DFT (r2SCAN) gives cubic PbCd6O8 in No. 225 an electronic permittivity by r2SCAN of 5.19.
DFT (r2SCAN) gives Na2Ti3O7-type Li2Ti3O7 a density of 3.43 g/cm³, an energy above competing phases of 20 meV/atom and a cohesive energy of 6.17 eV/atom.
DFT (r2SCAN) predicts that Va_Mg^0 in orthorhombic Pr4Mg5Ge6 in No. 36 (magnesium-rich environment) has a defect formation energy of 1.44 eV.
the study of a defect (r²SCAN, against HSE06's band edges) gives Cu_Be in chalcopyrite BeSnP2 a defect's formation energy in mid-gap, under the growth that favours it of 0.45 eV.
DD-r²SCANH with spin-orbit coupling gives GaOF in P41212 a computed band gap of 7.31 eV.
r²SCAN+rVV10 predicts that the (001) surface of Pb18TiSnO22 in I4 (remark: may be polar) has a surface energy of 0.41 J/m2.
HSE06+D3 predicts that tetragonal CuIn2AsTe2 in No. 119 has a computed band gap of 0.78 eV.
the study of adsorption in HSE06+D4 (starting from r²SCAN's structures) predicts that the (101) surface of orthorhombic Sr2Cu3Ge5 in No. 72 has an adsorption energy of H by HSE06+D4 of -0.40 eV, an adsorption energy of CO by HSE06+D4 of -0.84 eV and an adsorption energy of H less that of CO by HSE06+D4 of 0.45 eV.
r²SCAN+rVV10 predicts that orthorhombic La3Ga4Ge4 in No. 71 has a density of 6.67 g/cm³, an energy above competing phases of 106 meV/atom, a cohesive energy of 4.35 eV/atom and a states at Fermi level of 0.42 per eV per atom.
DFT (LDA) gives the (10-13) surface of hexagonal BaAuGa in No. 194 a work function of 2.45 eV.
hybrid DFT (HSE06) predicts that monoclinic Ti(CO3)2 in No. 14 has a volume of 12.4 Å³/atom.
hybrid DFT (HSE06) predicts that trigonal MgHfCl6 in No. 163 has a computed least direct gap of 5.49 eV.
DFT (r2SCAN) gives orthorhombic CaAl2S4 in No. 74 an energy of formation of -1.45 eV/atom.
DFT (r2SCAN) predicts that MnFe4Si3 in Cmcm has a largest atomic moment of 3.36 μB, a magnetisation of 0.00 T, a size of the spin polarisation at Fermi level of 0.00 % and a lead of parallel spins over the best other order of -4 meV per magnetic atom. As measured, MnFe4Si3 (alloy, P63/mcm) has a saturation moment per atom of 0.9523 μB (20 K, vibrating-sample magnetometry).
DFT (r2SCAN) gives tetragonal CdBe4Te5 in No. 82 a density of 5.27 g/cm³, an energy above competing phases of 26 meV/atom and a cohesive energy of 3.22 eV/atom.
rev-vdW-DF2 predicts that the (11-20) surface of trigonal SbTe2 in No. 164 has a surface energy of 0.38 J/m2.